Task: estimate the DFT (PBEsol) result for zinc-blende InP (F-43m) (+3% uniaxial strain along [001]).
Answer: calculated bandgap energy 0.44 eV
Measurements on unstrained InP (zinc blende, F-43m) find a band gap of 1.34 eV (300 K).

Q: What does DFT (PBEsol) give for LuLi (Pm-3m, No. 221) (lattice parameters set to LuAu values)?
A: The electron-phonon resistivity at 300 K is 32.5 μΩ cm.

Task: estimate the DFT (PBEsol) result for Li2CuSb (F-43m, No. 216) (uniaxial strain ε = -1% along [111]).
Answer: electron band mass 0.48 m₀

Q: What does DFT (PBE) give for SrSi2 (R-3m, No. 166)?
A: The lowest optical phonon frequency at Γ (imaginary shown as negative) is 123.0 cm^-1.

Task: estimate the MACE-MPA-0 (machine-learned potential) result for hexagonal diamond Si (P63/mmc).
Answer: total energy with respect to the diamond structure -2.89 meV per atom

Task: estimate the PET-OMat-S (machine-learned potential) result for Ag2ZnGe (F-43m, No. 216).
Answer: lowest optical phonon frequency at Γ (imaginary shown as negative) 58.81 cm^-1

Task: estimate the DFT (PBEsol) result for InAl2P2As (P3m1, No. 156).
Answer: ΔE_f -0.39 eV per atom

Q: What does DFT (PBEsol) give for CaZn2As2 (P-3m1) (on the lattice of CaZn2P2)?
A: The average nearest-neighbour interatomic distance is 2.518 Å and the ⟨d⟩ from the As site to its 4 NNs is 2.459 Å.

Q: What does PET-OMat-S (machine-learned potential) give for NbZrTi2N4 (P4/mmm, No. 123) (remark: without LO-TO splitting)?
A: The ω_max(Γ) is 590 cm^-1.

Q: What does mBJ give for AlBN2 (P3m1) (+1.2% biaxial strain in the (10-10) plane)?
A: The calculated bandgap energy is 5.41 eV.

Task: estimate the MACE-MPA-0 (machine-learned potential) result for TiRhCuAl (P4mm, No. 99).
Answer: polycrystalline shear modulus in the Voigt-Reuss-Hill approximation 45.06 GPa, Hill Young's modulus E_H 123.1 GPa, elastic stiffness constant C11 201.3 GPa, elastic stiffness constant C12 124.0 GPa, elastic stiffness constant C13 144.2 GPa and elastic stiffness constant C33 157.3 GPa

Task: estimate the DFT (PBEsol) result for CuNiAl3 (P3m1, No. 156).
Answer: elastic stiffness constant C33 294.2 GPa, elastic stiffness constant C44 87.03 GPa, ħω_p (directional average) 5.664 eV, basal-plane Drude plasma energy ħω_p 5.971 eV, c-axis Drude plasma frequency 4.995 eV and bulk resistivity × MFP, directional mean 14.42 10⁻¹⁶ Ω m²

Task: estimate the HSE06@PBE result for PdZnF6 (R-3, No. 148).
Answer: calculated E_g (direct) 3.809 eV

Task: estimate the DFT (PBE) result for hcp Mg (P63/mmc) (+0.5% biaxial strain in the (0001) plane) (remark: doubtful).
Answer: mean carrier speed at the Fermi energy 9.481 10⁵ m/s

Q: What does DFT-LDA give for zinc-blende AlSb (under 6 GPa)?
A: The compression modulus is 81 GPa.
In the lab, AlSb (F-43m) at ambient pressure shows a bulk modulus of 58.2 GPa.

Task: estimate the DFT (PBEsol) result for bcc Ta (ε_biax = +1% in the (001) plane).
Answer: ρλ perpendicular to the c-axis 4.243 10⁻¹⁶ Ω m², ρλ along the c-axis 4.015 10⁻¹⁶ Ω m², E_strain 2.354 meV per atom and average in-plane stress (tensile positive) 2.288 GPa

Task: estimate the PET-OMAD-S (machine-learned potential) result for w-BN.
Answer: compression modulus 365 GPa
When it is measured, the bulk modulus is 400 GPa (wurtzite, 300 K).

Q: What does DFT (PBEsol) give for AuAg2Sn (P-6m2)?
A: The Debye temperature from elastic constants is 139.4 K.

Task: estimate the r2SCAN meta-GGA result for ordered Si0.5Sn0.5 (P-6m2, No. 187).
Answer: crystallographic density D_x 4.496 g/cm³, average nearest-neighbour interatomic distance 2.485 Å, cell length a 4.232 Å, cell parameter along the c axis 6.992 Å and ⟨d⟩ from the Sn site to its 4 NNs 2.660 Å

Task: estimate the DFT-LDA result for alpha-Ti (P63/mmc, No. 194) (ε_biax = -3.6% in the (0001) plane).
Answer: ρλ along the c-axis 8.516 10⁻¹⁶ Ω m², E_strain 28.91 meV per atom and average in-plane stress (tensile positive) -7.723 GPa

Q: What does DFT (PBE) give for Y2C (R-3m, No. 166) (-3% biaxial strain parallel to (0001), zero out-of-plane strain)?
A: The electronic DOS in a window of about ±0.2 eV centered on the Fermi energy is 0.844 states/eV per atom, the mean carrier speed at the Fermi energy is 2.406 10⁵ m/s, the E_strain is 27.00 meV per atom and the average in-plane stress (tensile positive) is -6.388 GPa.

Task: estimate the SevenNet-0 (machine-learned potential) result for Mo3Ag (Cmmm).
Answer: ΔE_f 0.26 eV per atom

Q: What does LAK give for Mg3BiSb (C2/m) (remark: doubtful: it includes the strain energy of another functional's geometry)?
A: The ΔE_f is -0.20 eV per atom.

Q: What does DFT-LDA give for ScAlN2 (P-4m2)?
A: The calculated E_g (direct) is 2.812 eV.

Task: estimate the HSE06@PBE result for hexagonal Na3P (P63/mmc) (-1% biaxial strain in the (0001) plane).
Answer: calculated bandgap energy 1.19 eV

Task: estimate the PET-OMAD-S (machine-learned potential) result for zinc-blende CdTe.
Answer: volume 34.3 Å³/atom
As measured, it has a volume of 34.01 Å³/atom (diffraction).

Q: What does RPBE give for CuRhAl2 (P4/mmm, No. 123)?
A: The ΔE_f is -0.63 eV per atom.

Q: What does HSE06@PBE give for alpha-quartz SiO2 (P3121) (+2.4% uniaxial strain along [0001])?
A: The calculated E_g (direct) is 7.897 eV.
When unstrained SiO2 (P42/mnm) is measured, the optical gap is 8.75 eV (single crystal, 290 K, optical absorption threshold).

Q: What does DFT (PBEsol) give for MgZnSe2 (P3m1) (+1% biaxial strain in the (0001) plane) (remark: without LO-TO splitting)?
A: The ω_max(Γ) is 288 cm^-1.

Task: estimate the r2SCAN meta-GGA result for Ta2IrCu (I4/mmm, No. 139).
Answer: bulk resistivity × MFP, directional mean 8.969 10⁻¹⁶ Ω m², ρλ perpendicular to the c-axis 8.762 10⁻¹⁶ Ω m², ρλ along the c-axis 9.414 10⁻¹⁶ Ω m² and Poisson's ratio from the Hill-averaged bulk and shear moduli 0.367

Q: What does GW (G0W0@PBEsol) give for zinc-blende BP (F-43m) (+2.4% uniaxial strain along [111], other dimensions held)?
A: The calculated E_g (direct) is 3.911 eV.
When BP (F-43m) is measured, the smallest direct gap is 4.25 eV (film, photo- and electroreflectance).

Q: What does PET-OMAD-S (machine-learned potential) give for AgGaTe2 (I-42d)?
A: The ΔE_f is -0.21 eV per atom.
In experiments on it, the formation enthalpy is -119.6 kJ/mol (298 K, EMF).